Calculated properties

tetragonal Ba₂Cl₂Fe₂OSe₂ (I4/mmm, no. 139)
functional: DFT-r2SCAN
V/N: 22.3 Å^3/atom

orthorhombic Al₄CoGd (Cmcm, no. 63)
functional: DFT-PBEsol
V/N: 16.9 Å^3/atom

tetragonal RuTa₆Ti (I4/mmm, no. 139)
functional: PET-MAD-S 1.6 (machine-learned potential)
G_Hill: 57.93 GPa
VRH Young's modulus: 154.4 GPa
elastic constant C11: 234.7 GPa
elastic constant C12: 112.8 GPa
elastic constant C13: 116.4 GPa
elastic constant C33: 224.1 GPa

monoclinic La₄O₇Pd (C2/m, no. 12), +1% axial strain in the [001] direction
functional: PET-OMAD-S (machine-learned potential)
V/N: 15.3 Å^3/atom
experiment: unstrained La4O7Pd (C2/m): volume 15.51 Å³/atom (diffraction)

cubic SnV (P2₁3, no. 198), in the unit cell of VGe
functional: DFT-PBEsol
ν_VRH: 0.374
longitudinal wave speed cL in a polycrystal: 6.647 km s⁻¹
polycrystalline transverse sound velocity: 2.980 km s⁻¹
elastic-constant Debye temperature TD: 415.6 K

hexagonal KCdCO₃H (P-6m2, no. 187)
functional: SCAN
enthalpy of formation: -1.35 eV atom⁻¹

hexagonal B₂DyFe₃ (P6/mmm, no. 191)
functional: PET-OMat-S (machine-learned potential)
frequency of the lowest Γ-point optical mode (negative values denote imaginary frequencies): 136.3 cm⁻¹

orthorhombic BO₂SeY (Cmc2₁, no. 36), +1.2% axial strain in the [010] direction
functional: SG4
V/N: 19.3 Å^3/atom

Sr2AuSn (Amm2)
functional: DFT-HSE06
density of states N(E) averaged over approximately EF ± 0.2 eV: 0.568 states/eV per atom
mean magnitude of the group velocity on the Fermi surface: 4.066 10⁵ m/s
G_Hill: 16.73 GPa
VRH Young's modulus: 43.14 GPa
ν_VRH: 0.289
longitudinal wave speed cL in a polycrystal: 3.041 km s⁻¹

trigonal F₆GeMg (P-31c, no. 163)
functional: DFT-HSE06
absorption edge at α = 10 μm⁻¹: 9.149 eV
optical reflectivity at a wavelength of 589 nm: 2.559 %
RI at 589 nm: 1.381
extinction coefficient at 589 nm: 0.000
RI at 193 nm: 1.441
extinction coefficient at 193 nm: 0.000

trigonal Nb₂PtS₁₀Sn₂ (P-3m1, no. 164)
functional: HSE06+D3(BJ)
density of states N(E) averaged over approximately EF ± 0.4 eV: 0.205 states/eV per atom

orthorhombic LiO₃Ta (Pnma, no. 62), P = 3 GPa
functional: DFT-HSE06
me*: 0.99 m_e

MgAs4O8 (P-1)
functional: MACE-MPA-0 (machine-learned potential)
enthalpy of formation: -1.43 eV atom⁻¹

orthorhombic Ca₂Cu₂Zn (Immm, no. 71), in the unit cell of Ca₂Ru₂Zn
functional: DFT-PBEsol
density of states N(E) averaged over approximately EF ± 0.2 eV: 0.634 states/eV per atom

ZrW2S8 (P-3m1)
functional: HSE06+D3(BJ)
theoretical lowest direct bandgap: 1.275 eV

Fe2PdPtTe8 (C2/m), +2% biaxial strain in the (001) plane, other dimensions held
functional: DFT-r2SCAN
remark: doubtful: the cells may be in different spin or electronic states, so their differences needn't come from the stated change
density of states N(E) averaged over approximately EF ± 0.4 eV: 0.562 states/eV per atom
spin polarization near EF: -9.39 %
maximum atom-resolved spin moment: 2.461 μB
strain-induced change in total energy: 0.568 meV atom⁻¹
⟨σ∥⟩ (tension positive): 0.941 GPa

monoclinic Ge₄SSe₂Te (P2/m, no. 10)
functional: vdW-DF3-opt1
V/N: 22.4 Å^3/atom

rhombohedral AuC₂KN₂ (R-3m, no. 166)
functional: PET-OMAD-S (machine-learned potential)
V/N: 22.5 Å^3/atom
experiment: AuC2KN2 (R-3): volume 22.41 Å³/atom (diffraction)

rhombohedral La₄O₁₂Ti₃ (R-3, no. 148), (0001) in-plane biaxial strain of +1.6%
functional: PET-OMat-S (machine-learned potential)
V/N: 12.8 Å^3/atom
experiment: unstrained La4O12Ti3 (R-3): volume 12.33 Å³/atom (diffraction)

Li2InScSSe3 (P1)
functional: PET-OMat-S (machine-learned potential)
frequency of the lowest Γ-point optical mode (negative values denote imaginary frequencies): 64.25 cm⁻¹

hexagonal Al₂IrMg₄Pt (P-6m2, no. 187), (0001) in-plane biaxial strain of -2%
functional: DFT-r2SCAN
V/N: 17.1 Å^3/atom

tetragonal BaBiFSe₂ (P4/nmm, no. 129), +0.5% axial strain in the [110] direction
functional: DFT-PBEsol
strain-induced change in total energy: 0.162 meV atom⁻¹
uniaxial normal stress (compression negative): 0.429 GPa

Mg2SnSiN4 (I-42m), at 1.5 GPa
functional: DFT-PBEsol
V/N: 12.0 Å^3/atom

trigonal LiNaS₄Sc₂ (P3m1, no. 156), -4.5% biaxial strain parallel to (0001), zero out-of-plane strain
functional: DFT-HSE06
theoretical band-gap energy: 2.05 eV

tetragonal AuLiO₄Sr₂ (P4/mmm, no. 123), (001) in-plane biaxial strain of -2%
functional: HSEsol
theoretical lowest direct bandgap: 3.063 eV

hexagonal InLu₃N₂ (P6₃/mmc, no. 194)
functional: DFT-PBEsol
density of states N(E) averaged over approximately EF ± 0.4 eV: 0.317 states/eV per atom

rhombohedral AuPd₂Ta (R-3m, no. 166)
functional: PBEsol+DMFT
largest persistent d-electron local moment in the paramagnet: 0.026 μB
largest instantaneous d-shell magnetic moment: 0.740 μB
quasiparticle mass renormalization: 1.026

La6CoSn2 (P-62m), +1.5% biaxial strain in the (0001) plane
functional: DFT-PBEsol
density of states N(E) averaged over approximately EF ± 0.2 eV: 1.270 states/eV per atom
strain-induced change in total energy: 2.154 meV atom⁻¹
⟨σ∥⟩ (tension positive): 0.727 GPa

orthorhombic BiF₆NO₂ (Cmmm, no. 65)
functional: HSE06+D3
remark: doubtful
harmonic average of the effective mass of holes over crystal directions: 3.977 m_e

trigonal Al₂Co₃Cu (P3m1, no. 156), P = 3 GPa
functional: DFT-PBEsol
density of states N(E) averaged over approximately EF ± 0.2 eV: 0.959 states/eV per atom
spin polarization near EF: -48.32 %
maximum atom-resolved spin moment: 1.336 μB

orthorhombic Al₆ErY₂Zn₆ (Fmmm, no. 69)
functional: PET-OMat-S (machine-learned potential)
bulk modulus K: 81 GPa

trigonal Ba₃Fe₂O₉Sr (P-3m1, no. 164)
functional: DFT-PBEsol
polycrystalline transverse sound velocity: 3.043 km s⁻¹
elastic-constant Debye temperature TD: 421.4 K